* SnTlPS4 [Pna21]: an optimally tuned hybrid with spin-orbit coupling computed bandgap 2.41 eV
* Bi8La10O27 [P1]: DFT-HSE06 computed bandgap 2.22 eV
* Sc2Y3Sb3 [P63/mcm], without spin polarization: r2SCAN+rVV10 computed bandgap 0.00 eV
* Zr3Sb [I-4], without spin polarization: DFT-r2SCAN computed bandgap 0.00 eV
* Mg2BaO3 [Immm]: an optimally tuned hybrid with spin-orbit coupling computed bandgap 5.70 eV
* MoW17Se36 [P-6m2]: HSE06+D3 computed bandgap 1.21 eV
* ZrCa2O4 [Pbam]: G0W0 with spin-orbit coupling computed bandgap 6.23 eV
* Ga2BeSm2O7 [P-421m]: DFT-HSE06 (remark: 4f levels left out) computed bandgap 5.25 eV
* La7CeAg8O16 [R-3m]: B3LYP computed bandgap 2.55 eV
* Cd3O2S [Cc]: HSE06 with spin-orbit coupling computed bandgap 1.14 eV
* MgLi2SiO4 [Pc]: GW (G₀W₀@r2SCAN) computed bandgap 8.64 eV
* SnAl9Mn3 [P63/mmc]: DFT-r2SCAN computed bandgap 0.00 eV
* GaCuTeSe [Cc]: DFT-HSE06 computed bandgap 1.29 eV [observed: GaCuTeSe (I-42d): band gap 1.4 eV (film, optical transmittance and reflectance)]
* BiLu3O6 [R-3]: DFT-HSE06 computed bandgap 3.78 eV
* Cd2Si2AsP3 [C2]: G0W0 with spin-orbit coupling computed bandgap 1.99 eV
* GaAuMg [P-62m]: r2SCAN+rVV10 computed bandgap 0.00 eV
* wurtzite GaN [P63mc]: DD-r2SCANH with spin-orbit coupling computed bandgap 3.68 eV [observed: band gap 3.39 eV (300 K)]
* InAlTe3 [Cc]: DFT-HSE06 computed bandgap 1.60 eV
* La2CaTe4 [P2/m]: DFT-HSE06 computed bandgap 1.35 eV
* Mg2GeSiN4 [I-42m]: DFT-HSE06 computed bandgap 3.59 eV
* Cd2Sn2SbP3 [C2]: DFT-HSE06 computed bandgap 0.75 eV
* Ba3Ge2B6O16 [P-1]: DFT-HSE06 computed bandgap 6.30 eV
* Mg2Te3O8 [C2/c]: G0W0 with spin-orbit coupling computed bandgap 5.59 eV
* Na2Ni2C12O12·2H2O [P21/c]: DFT-HSE06 computed bandgap 4.34 eV